Calculated properties

[SCAN+rVV10] Ni₂W (space group C2/m, No. 12) (remark: doubtful: it includes the strain energy of another functional's geometry): energy of formation = 0.1 eV per atom
[PET-OMat-S+D3(BJ) (machine-learned potential)] CS₁₄ (space group R3̄m, No. 166): volume = 25 Å³ per atom [lab value: volume 25.30 Å³/atom (diffraction)]
[PBE0-1/3] SnPt₄Zr₄GeSi₂ (space group Pm, No. 6): computed band gap = 2.6 eV
[DFT-PBEsol] TaGaBa₂O₆ (space group Fm3̄m, No. 225): Poisson's ratio (Hill average) = 0.273, longitudinal speed of sound in a polycrystal = 6.036 km/s, transverse speed of sound in a polycrystal = 3.373 km/s, elastic Debye temperature = 475.9 K